We ran r²SCAN on an atomically thin sheet of BiSbTe2Se and found that its hole effective mass mh* harmonically averaged over directions is 0.419 m_e and its enthalpy of mixing from the two-dimensional end members BiSbTe3 and BiSbSe3 of the same structure type is 17.80 meV/atom.
We ran HSE06 on K2H4CdCr2O10 (P-1, triclinic) and found that its lattice parameter a is 5.949 Å, its lattice constant b is 6.488 Å and its lattice parameter c is 7.720 Å. When it is measured, a = 5.896, b = 6.446, c = 7.596 Å (single crystal, single-crystal X-ray diffraction, on the paper's own axes).
When a (101) film of CaCl2 (about 14 Å thick, with F for the outermost Cl) is calculated with GGA-PBEsol, the calculated bandgap is 4.8 eV.
When Be4FeSi (F-43m, cubic) is calculated with GGA-PBEsol, the birefringence (ne − no) is 0.000.
When the (11-20) surface of GaSiO3 (P-31m) (7.0 Å film) is calculated with HSE06, the ionization potential is 8.1 eV.
When Mg2Cd3STe4 (Cm, monoclinic) is calculated with vdW-DF2 (remark: doubtful), the hole effective mass mh* harmonically averaged over directions is 0.266 m_e.
We ran HSE06 on PtAg (10-11) (R-3m, rhombohedral) (9.6 Å slab) (remark: doubtful: it includes the strain energy of another functional's geometry) and found that its surface energy γ is 1.2 J m-2.
When P replacing O in ReOCl4 (I4, tetragonal) (site fraction 1/5) is calculated with TASK, the total magnetization of the cell is 4.002 μ_B and the largest atomic spin magnetic moment is 0.894 μ_B.
We ran HSE06 on a neutral Ni vacancy defect (next to 8 Ni and 4 Ta) in TaNi6In (P4/mmm, tetragonal) (32-atom simulation cell) (remark: doubtful: the average over energy may be far from the value at the Fermi level itself, and can even change the other way) and found that its density of electronic states g(E) within roughly 0.4 eV on either side of the Fermi level is 0.189 states/eV per atom.
We ran HSE06 on alpha-VIr (100) (Cmmm, orthorhombic) (11.5 Å slab) and found that its E_vac − EF is 4.7 eV.
We ran HSE06 on a (100)-oriented film of AgCu7 (roughly 7 Å in thickness, outermost Ag sites occupied by Rh) and found that its calculated bandgap is 0.0 eV.
When IrIn2 (110) (Fm-3m, cubic) (11.2 Å slab) is calculated with HSE06, the calculated bandgap is 0.0 eV.
We ran GGA-PBEsol on Rb2KOCl (110) (Cmcm, orthorhombic) (15.8 Å slab) and found that its surface energy γ is 0.3 J m-2.
When P substituting for As in Ba2Pt6GeAs (R-3m) (1 in 4) is calculated with r²SCAN, the lattice parameter a is 6.674 Å, the lattice parameter c is 16.75 Å, the avg. dopant–NN distance (6 neighbors) is 2.373 Å and the relative change in mean atomic volume is -0.897 %.
When a (101)-oriented film of Mg4GaSn (~11 Å thick ({111} of the parent cubic lattice), outermost Mg replaced by Al) is calculated with MS1, the E_vac − EF is 4.0 eV.
We ran PBEsol+D3(BJ) on an atomically thin sheet of BiTe2 (C2/m, monoclinic) (thickness 1 layer) and found that its ionization potential is 4.9 eV.
We ran HSE06 on Y2SSeH2 (P-3m1, trigonal) and found that its heat of formation is -1.7 eV per atom.
When Y2Ni4ZnAs3 (P-4m2) is calculated with HSE06, the density of electronic states g(E) within roughly 0.4 eV on either side of the Fermi level is 0.357 states/eV per atom.
When W replacing Ge in chalcopyrite zinc germanium diarsenide (I-42d, tetragonal) (site fraction 1/10) is calculated with r²SCAN, the total magnetization of the cell is 2 μ_B and the largest atomic spin magnetic moment is 1.159 μ_B.
When Au2Ag3 (010) (Fdd2, orthorhombic) (10.5 Å slab) is calculated with HSEsol (remark: doubtful: it includes the strain energy of another functional's geometry), the surface energy γ is 1.0 J m-2.
We ran HSE06 on α-cuprous aluminum tetrabromide (P-42c, tetragonal) and found that its heat of formation is -1.1 eV per atom.
When the (010) surface of Bi4SeTe5 (C2/m) (8.7 Å film) is calculated with HSE06, the calculated bandgap is 0.6 eV.
We ran r²SCAN+SOC on O replacing S in Ti2InS (R3m, rhombohedral) (site fraction 1/7) and found that its density of electronic states g(E) within roughly 0.4 eV on either side of the Fermi level is 0.665 states/eV per atom.
We ran HSE06 on the (100) surface of Cd3SnSe4 (I-42m) (15.6 Å film) and found that its surface energy γ is 0.6 J m-2.
When NaFeGe2O6 (C2/c, monoclinic) is calculated with GGA-PBEsol (remark: not the ground state), the largest atomic spin magnetic moment is 3.868 μ_B. When it is measured, the ordered moment is 3.857 μB (for Fe, 1.5 K, neutron powder diffraction).
We ran r²SCAN+SOC on the (110) surface of ScAgZn2 (F-43m) (11.3 Å film) and found that its E_vac − EF is 4.1 eV.
When MnFe3CoNi (P4mm, tetragonal) is calculated with MEAM (force field), the G_VRH is 56.35 GPa, the Young's modulus (Voigt–Reuss–Hill average) is 152.9 GPa, the elastic modulus C11 is 293.1 GPa, the elastic modulus C12 is 85.69 GPa, the elastic modulus C13 is 153.8 GPa and the elastic modulus C33 is 226.1 GPa.
When Mg8ScPt6 (R-3, rhombohedral) is calculated with GGA-PBEsol, the density of electronic states g(E) within roughly 0.4 eV on either side of the Fermi level is 0.391 states/eV per atom.
We ran r²SCAN on the (010) surface of RaMg2S3 (Immm) (5.2 Å film) and found that its surface energy γ is 0.4 J m-2.
We ran HSE06 on neutral Ti on the Ge site (5-fold site) in ZrTiGe2O8 (Cm, monoclinic) (36-atom simulation cell) and found that its calculated max. energy gap near EF is 4.691 eV and its calculated energy of the lowest unoccupied state relative to the highest occupied state is 4.691 eV.
When SrMg2H6 (P-31m, trigonal) is calculated with PET-OMat-S+D3(BJ) (machine-learned potential), the elastic modulus C44 is 24.45 GPa, the Hill-averaged Poisson ratio is 0.280, the longitudinal acoustic velocity (polycrystalline average) is 5.596 km/s, the transverse elastic wave velocity in the polycrystal is 3.096 km/s and the Debye temperature from elastic wave velocities is 440.7 K.
When Ti2CoPd (110) (P4/mmm, tetragonal) (4.0 Å slab) is calculated with r²SCAN+rVV10 (remark: doubtful), the net magnetization is 0.2 μB/atom.